Calculated properties

Hf2Ta3VC6 [C2/m], (100) surface, 4.7 Å film; hybrid DFT (HSE06) (remark: doubtful: it includes the strain energy of another functional's geometry); surface formation energy 3.83 J/m^2
orthorhombic NbTa6W2 [Immm]; WC (remark: doubtful: it includes the strain energy of another functional's geometry); enthalpy of mixing ΔH_mix from the I4/mmm end members NbW8 and NbTa8 -43.62 meV/atom
Mn3Al10 [P63/mmc], Co substituting for Al (12-fold site), 1 in 20; DFT-PBEsol; lattice parameter a 7.390 Å; cell parameter along the c axis 7.771 Å; average distance from the impurity site to the 12 nearest atoms 2.489 Å; volume change per atom -1.021 %
Cd2HgTe3 [Imm2], (010) surface, 20.7 Å film; r2SCAN+D3(BJ)-ATM; CBM depth below vacuum 4.25 eV
tetragonal TbRh2Ge2 [I4/mmm], (100) surface plane, 8.2 Å film; hybrid DFT (HSE06); theoretical band gap Eg 0.00 eV
rhombohedral Sc2SeS [R3m], (11-20) surface plane, 5.5 Å film; DFT (r2SCAN); theoretical band gap Eg 0.00 eV
tetragonal Hf5Bi4 [I4/m]; PET-OMat-S (machine-learned potential); G_VRH 24.27 GPa; modulus of elasticity (Hill average) 64.29 GPa; elastic stiffness coefficient c11 79.22 GPa; elastic stiffness coefficient c12 62.97 GPa; elastic stiffness coefficient c13 46.21 GPa; elastic stiffness coefficient c33 81.23 GPa
orthorhombic In3GaSb4 [Pmm2]; DFT (r2SCAN); lattice parameter a 4.571 Å; b-axis lattice constant 9.136 Å; cell parameter along the c axis 6.433 Å
rhombohedral Ag5Al3 [R3m], (11-20) surface plane, 4.4 Å film; hybrid DFT (HSE06); electronic DOS in a window of about ±0.2 eV centered on the Fermi energy 0.423 states/eV per atom
tetragonal Ge3Si7 [I-4m2], C on the Ge site (next to 4 Ge), 1 in 9; DFT (r2SCAN); lattice parameter a 3.845 Å; cell parameter along the c axis 27.14 Å; average distance from the impurity site to the 4 nearest atoms 2.071 Å; volume change per atom -3.925 %
tetragonal BaAl2Te4 [P4/nbm], (101) surface plane, 5.2 Å film; hybrid DFT (HSE06); CBM depth below vacuum 2.76 eV
CuAu-type copper indium sulfide, Ru on the In site, 1 in 8; hybrid DFT (HSE06); theoretical largest energy gap near the Fermi level 0.770 eV; theoretical highest occupied to lowest unoccupied eigenvalue gap 0.770 eV; cell spin magnetic moment 1 μB; maximum atom-resolved spin moment 0.637 μB; vs lab value: undoped CuInS2 (chalcopyrite, I-42d): band gap = 1.53 eV (single crystal, 300 K, spectroscopic ellipsometry)